Simulation summary

According to HSE06, PtCo₂Ti in P4/mmm (remark: doubtful) has an average DOS within approximately ±0.2 eV of the Fermi level of 0.250 states/eV per atom, a degree of spin polarisation around E_F of -62.09 % and a highest spin moment of any atom of 1.688 μ_B.

At the rVV10 level, zinc-blende HgTe (biaxially strained by +2.4% in the (001) plane) shows a mean atomic volume of 37.8 Å³/atom. In experiments on unstrained HgTe (F-43m), the volume is 33.85 Å³/atom (diffraction).

According to LDA, Sc₃C in R3̄m has a formation enthalpy of -0.29 eV atom⁻¹.

According to HSE06, CdCN₂ in R3̄m (+4.5% [0001]/[112̄0] shear strain) has a calculated VBM–CBM gap of 3.54 eV.

At the GFN1-xTB (tight binding) level, SnSi3 in P3m1 (+0.75% biaxial strain in the (0001) plane) shows an energy relative to the unstrained structure of 1.105 meV atom⁻¹ and a mean in-plane normal stress in the tension-positive convention of 1.018 GPa.

According to rVV10, TeSe₂ in C2 (under uniaxial strain of -3% in the [010] direction, other dimensions fixed) (remark: doubtful: it relaxed to a cell whose proportions differ from the given one's by over 8%; without LO-TO splitting) has a highest-frequency Γ mode without LO–TO splitting of 166 cm⁻¹.

At the r2SCAN level, AlN in P4₂/mnm shows a mean atomic volume of 10.8 Å³/atom. Measurements on AlN (P63mc) find a volume of 10.43 Å³/atom (diffraction).

According to PBEsol, AlGaCu₂O₄ in P6̄m2 has a calculated VBM–CBM gap of 1.25 eV. Experiment gives CuAl0.5Ga0.5O2 (alloy, R-3m) a band gap of 2.84 eV (optical absorption).

According to revM06, Mg3BN3 in P63/mmc (-3% biaxial strain in the (0001) plane) has a calculated direct gap E_g,dir of 4.712 eV.

At the LDA level, C54 TiSi₂ in Fddd shows an average DOS within approximately ±0.2 eV of the Fermi level of 0.364 states/eV per atom.

At the r2SCAN level, Ta₂HfN in P4/nmm shows a formation enthalpy of -0.91 eV atom⁻¹.

At the HISS+SOC level, Zn₂Hg₂CdS₅ in R3m shows a calculated VBM–CBM gap of 1.94 eV.

According to HSE06, YBS3 in C2/m (+0.75% biaxial strain in the (001) plane) has an a-axis lattice constant of 10.81 angstrom, a b lattice parameter of 8.108 angstrom, a length of lattice vector c of 4.161 angstrom, a mass density of 3.572 g cm⁻³, an average nearest-neighbor distance ⟨d_NN⟩ of 2.088 angstrom and a min. Y–1NN distance of 2.775 angstrom.

According to r²SCAN+D3(BJ)-ATM, RhLiAgNaH₆ in P3m1 has a hole effective mass (harmonic mean over directions) of 0.765 m₀ and a maximum phonon frequency at Γ (simulation cell) of 1911 cm⁻¹.

According to r2SCAN, Fe₆SbSi in P4/mmm (remark: doubtful: it relaxed to a cell whose proportions differ from the given one's by over 8%) has a C13 of 134.4 GPa, a C33 of 112.6 GPa, a C44 of 108.9 GPa, a highest spin moment of any atom of 2.792 μ_B, a Poisson's ratio (Voigt–Reuss–Hill average) of 0.358 and a polycrystalline P-wave velocity of 4.500 km s⁻¹.

At the r2SCAN level, NbTiSi in I4/mmm (on the lattice of ZrTiSi) shows an average nearest-neighbor distance ⟨d_NN⟩ of 2.720 angstrom and an average distance from the Nb site to its 5 nearest neighbors of 2.753 angstrom.

According to GW (G0W0@HSE06), RhBr3 in C2/m has a calculated VBM–CBM gap of 3.09 eV.

According to PBEsol+D3(BJ), SnMg₆O₈ in Fm3̄m has a Poisson's ratio (Voigt–Reuss–Hill average) of 0.208, a polycrystalline P-wave velocity of 8.074 km s⁻¹, a transverse wave speed c_T in a polycrystalline solid of 4.902 km s⁻¹ and a Debye temperature from elastic constants of 745.0 K.

At the LDA level, TiMgF₆ in Fm3̄m shows a Poisson's ratio (Voigt–Reuss–Hill average) of 0.291, a polycrystalline P-wave velocity of 7.436 km s⁻¹, a transverse wave speed c_T in a polycrystalline solid of 4.040 km s⁻¹ and a Debye temperature from elastic constants of 561.3 K.

At the PET-OMat-S (machine-learned potential) level, ScSbSe in I4/mmm (remark: without LO-TO splitting) shows a highest-frequency Γ mode without LO–TO splitting of 216 cm⁻¹.

According to r²SCANh, 2H-WSe2 in P63/mmc has a calculated VBM–CBM gap of 1.53 eV. In experiments on WSe2 (P63/mmc), the band gap is 1.2 eV (layer-type).

According to PBEsol, AgIrTe₄ in P2/m (under 1 GPa pressure) has an average DOS within approximately ±0.2 eV of the Fermi level of 0.381 states/eV per atom.

At the TPSS level, Al₂VHf₃C₂ in P3m1 (remark: doubtful: the average over energy may be far from the value at the Fermi level itself, and can even change the other way) shows an average DOS within approximately ±0.2 eV of the Fermi level of 0.459 states/eV per atom.

According to PBEsol, ordered Sn₀.₅Ge₀.₅ in C2/m (under 8 GPa pressure) has a mean atomic volume of 25.4 Å³/atom.

According to r²SCAN+SOC, Al₂ZnTi₃ in P4/mmm has a mean atomic volume of 15.8 Å³/atom.

According to vdW-DF3-opt1, S in Cmcm (under 8 GPa pressure) has a mean atomic volume of 18.4 Å³/atom. Experiment gives S (Fddd) at ambient pressure a volume of 25.76 Å³/atom (298 K, diffraction).

At the r²SCAN+rVV10+SOC level, In₅PBi₂Sb₂ in R3m (remark: doubtful: it includes the strain energy of another functional's geometry) shows a formation enthalpy of -0.11 eV atom⁻¹.

According to BEEF-vdW, AgAuPtPd₂La in Cm has a mean atomic volume of 19.8 Å³/atom.

According to PBEsol, TiSi₃C₄ in Amm2 has a mean atomic volume of 11.0 Å³/atom.

According to HSE12s, GaAg₂LuS₄ in I4̄ has a calculated direct gap E_g,dir of 2.983 eV, a hole effective mass (harmonic mean over directions) of 2.127 m₀, a Voigt–Reuss–Hill shear modulus of 14.57 GPa, a polycrystalline Young's modulus (Hill) of 40.28 GPa, a C11 of 67.31 GPa and a C12 of 48.57 GPa.

According to r2SCAN, IrSnTe4 in C2/m (+3% uniaxial strain along [001]) has a lowest Γ-point phonon frequency excluding acoustic modes (imaginary reported as negative) of 59.51 cm⁻¹.

At the SevenNet-0 (machine-learned potential) level, SnHgNa₂Se₂S₂ in C2 shows a transverse wave speed c_T in a polycrystalline solid of 1.338 km s⁻¹ and a Debye temperature from elastic constants of 144.8 K.